RbNa2Nb3O9 [Pmc21]
functional: r2SCAN+rVV10
minimum optical phonon frequency at q = 0: 44 1/cm
highest Γ-point phonon frequency including LO–TO splitting: 923 1/cm

La4Ru3 [I-43d]
functional: r2SCAN meta-GGA
ρ_calc: 8.19 g/cm³
formation energy with respect to competing phases: 153 meV atom⁻¹
E_coh: 5.07 eV per atom
density of states at the Fermi level: 0.23 per eV per atom

YNi4P2 [P42/mnm]
functional: r2SCAN+rVV10
theoretical Eg: 0.00 eV

Y2ThC2Br2 [R-3m]
functional: HSE06+D3
theoretical Eg: 0.35 eV

BaAu2 [P6/mmm]
functional: r2SCAN meta-GGA
T_vis (daylight, 10 nm thick film): 37 %

pyrochlore TlNbO3
functional: HSE06 hybrid DFT
theoretical Eg: 1.07 eV

Ba3CaP2Cl2 [Cm]
functional: r2SCAN+rVV10
average volume per atom: 32.3 A^3/atom

CaZn2Ge2 [I4/mmm]
functional: r2SCAN meta-GGA
CIELAB a* − b*: 6

ilmenite-type CaPbO3
functional: derived from G0W0 from r2SCAN (with r2SCAN's spin-orbit coupling added)
theoretical abs(Eg(G0W0+SOC) − 2.3 eV): 0.81 eV

Cs2HgPdCl6 [I4/mmm]
functional: r2SCAN+rVV10
E_f: -1.48 eV per atom

CaLa5Al2 [Amm2]
functional: r2SCAN meta-GGA
E_f: -0.22 eV per atom

LiHoThMg [F-43m]
functional: PET-OMat, quasi-harmonic to first order (on a structure that the potential relaxed and DFT didn't)
MLIP-predicted CLTE at room temperature, averaged over the three axes: 13.5 ppm/°C
MLIP-predicted mean CLTE, 300 K to 1000 K: 14.1 ppm/°C
mean Grüneisen constant at room temperature using a machine-learned force field: 1.12
lattice thermal expansion coefficient (1/a)(da/dT) at room temperature with an ML potential: 13.5 ppm/°C
αb (300 K, MLIP): 13.5 ppm/°C
linear thermal expansion coefficient αc at room temperature calculated with a machine learning interatomic potential: 13.5 ppm/°C

zincblende ZnS
functional: r2SCAN meta-GGA
theoretical Eg: 2.70 eV
observed: band gap = 3.68 eV (cubic, 298 K)

K7SbS6 [R3]
functional: r2SCAN meta-GGA
average volume per atom: 33.3 A^3/atom

Hg2Cd [I4/mmm]
functional: r2SCAN meta-GGA
hyperbolic bandwidth: 0.00 eV
CIELAB chroma: 9
L* colour parameter: 89
colour coordinate a*: 1
colour coordinate b*: 9
minimum plasma energy over polarizations: 7.36 eV

Ba(N3)Cl [P21/m]
functional: r2SCAN meta-GGA
theoretical Eg: 4.52 eV

HfSeS2 [P-1]
functional: HSE06+D3
theoretical smallest direct gap: 1.45 eV
theoretical band gap including spin-orbit coupling: 1.27 eV
ρ_calc: 6.55 g/cm³
formation energy with respect to competing phases: 3 meV atom⁻¹

RhSb [Pnma]
functional: r2SCAN meta-GGA
net magnetic moment μ: 0.00 μB per atom

B1 ScAs
functional: r2SCAN+rVV10
ρ_calc: 4.90 g/cm³
formation energy with respect to competing phases: -405 meV atom⁻¹
E_coh: 5.25 eV per atom
density of states at the Fermi level: 0.11 per eV per atom
observed: cohesive energy = 945 kJ/mol (heats of formation)

Ba3PI3 [R3m]
functional: r2SCAN+rVV10
net magnetic moment μ: 0.00 μB per atom

YBi(PO4)2 [I-4m2]
functional: r2SCAN meta-GGA
E_f: -2.67 eV per atom

Mg3As2 [Pbcn]
functional: r2SCAN meta-GGA
average volume per atom: 22.2 A^3/atom
observed: Mg3As2 (Pn-3m): volume = 22.70 Å³/atom (diffraction)

CaY2SbPo2 [P-3m1]
functional: DFT (PBEsol)
logarithmic average phonon frequency ω_log: 12.2 meV
electron–phonon coupling constant times mean square phonon energy: 40 meV²

NaBeF3 [P21]
functional: r2SCAN+rVV10
average volume per atom: 11.5 A^3/atom